Simulation summary

1. NiCuS4 [C2/c], sheet, 2 layers: TM (remark: doubtful: the average over energy may be far from the value at the Fermi level itself, and can even change the other way) N(E) within ~0.2 eV of E$_{F}$ 0.610 states/eV per atom
2. cupric tungstate [P2$_{1}$/c]: r2SCAN (remark: not the ground state) V/N 11.0 Å3/atom; vs experiment: CuWO4 (P-1): volume = 11.10 Å³/atom (diffraction)
3. Zr$_{2}$ScFe$_{2}$Cu [I4mm]: r2SCAN ΔH$_{f}$ -0.04 eV atom⁻¹
4. A15 V$_{3}$Co, Au substituting for Co (Au$_\text{Co}$), substitution level 1/8: AM05 (remark: doubtful: it includes the strain energy of another functional's geometry) substitution energy E$_{sub}$ 0.73 eV
5. HfRh6Sb [P4/mmm], Cu substituting for Rh (site 2 of 2), 1 in 24: HSE06 (remark: doubtful: it includes the strain energy of another functional's geometry) substitution energy E$_{sub}$ 0.81 eV
6. Fe$_{2}$Hf$_{3}$Si$_{4}$ [C2/m]: PBEsol a-axis lattice constant 9.691 angstrom, unit-cell edge length b 3.892 angstrom, length of lattice vector c 7.424 angstrom
7. NiAs-type titanium(II) selenide [P6$_{3}$/mmc], (11$\bar{2}$0) slab, 5.0 Å thick film: WC N(E) within ~0.2 eV of E$_{F}$ 1.050 states/eV per atom
8. ScAgGa [P$\bar{6}$2m], (10$\bar{1}$0) slab, 19.2 Å thick film: r2SCAN mean nearest-neighbour (NN) spacing 2.745 angstrom, film thickness measured between the outermost atomic centers 17.67 angstrom, shortest nearest-neighbor distance 2.661 angstrom